- Al4 La1 Rh1 Si2 [P4/mmm, #123]: mBEEF volume 17.8 Å³ per atom
- Al1 F6 Fr2 Na1 [Fm-3m, #225]: DFT (PBEsol) min. optical phonon freq. at Γ (imag. as negative) 64.95 cm⁻¹, ε∞ (isotropic average) 2.445, polarization-averaged long-wavelength refractive index 1.564, birefringence n∥ − n⊥ relative to the optic axis 0.000
- trigonal BaSi2 [P-3m1]: hybrid DFT (HSE06) N(E) within ~0.2 eV of EF 0.202 states/eV per atom, Fermi-surface average of vF 6.208 10⁵ m/s
- B1 In2 La1 Rh2 [P4/mmm, #123]: PET-OMat-S (machine-learned potential) G_Hill 45.57 GPa, E_Hill 119.5 GPa, elastic modulus C11 207.8 GPa, elastic modulus C12 67.09 GPa, elastic modulus C13 67.99 GPa, elastic modulus C33 140.8 GPa
- TiWS2Te2 [P-6m2], +2% uniaxial strain along [11-20], other dimensions held: optB88-vdW maximum local spin moment 0.153 μ_B
- δ-GaSe, +1% [11-20] uniaxial strain: HSE06+D3(BJ) computed min. direct gap 1.769 eV [measured: GaSe (P63mc): band gap 2.3 eV (film, 3 layers, 77 K, scanning tunnelling spectroscopy)]
- B1 C1 Rh1 Y1 [P4/nmm, #129]: DFT (PBEsol) elastic modulus C33 334.5 GPa, elastic modulus C44 55.90 GPa, ν_VRH 0.314, polycrystalline longitudinal sound velocity 6.444 km s⁻¹, S-wave velocity of the polycrystalline material 3.353 km s⁻¹, Debye temperature ΘD from the average sound velocity 475.7 K
- BeAlSiPN2 [Cc]: r2SCAN+D3(BJ) directionally averaged hole effective mass (harmonic mean) 0.849 m₀
- ordered SnPbS₁.₅Se₀.₅ [Cm, #8]: DFT (r2SCAN) enthalpy of formation -0.55 eV atom⁻¹
- Hf2 Pt1 Sn1 Te8 [P3m1, #156]: optB86b-vdW (remark: doubtful: it includes the strain energy of another functional's geometry) enthalpy of formation -0.52 eV atom⁻¹
- Ag1 Al1 In2 [Amm2, #38]: WC N(E) within ~0.2 eV of EF 0.387 states/eV per atom, Fermi-surface average of vF 10.67 10⁵ m/s
- S4 Se2 Te1 Zn7 [Cm, #8]: PBEsol+D3(BJ) me* 0.13 m₀
- Cd1 Hg4 Mg1 Te6 [P3m1, #156], biaxially strained by +1% in the (0001) plane: PET-OMat-S (machine-learned potential) min. optical phonon freq. at Γ (imag. as negative) 16.23 cm⁻¹
- As2 Ca1 O8 Pt1 [C2/m, #12]: DFT (PBEsol) min. optical phonon freq. at Γ (imag. as negative) 56.04 cm⁻¹, ε∞ (isotropic average) 4.301, polarization-averaged long-wavelength refractive index 2.074
- Au2 In3 Sb1 [P-4m2, #115]: PET-OMat-S (machine-learned potential) enthalpy of formation -0.17 eV atom⁻¹
- As2 Ge2 Sc1 Zr1 [P4mm, #99]: MACE-MPA-0 (machine-learned potential) (remark: without LO-TO splitting) top zone-centre optical mode 229 cm⁻¹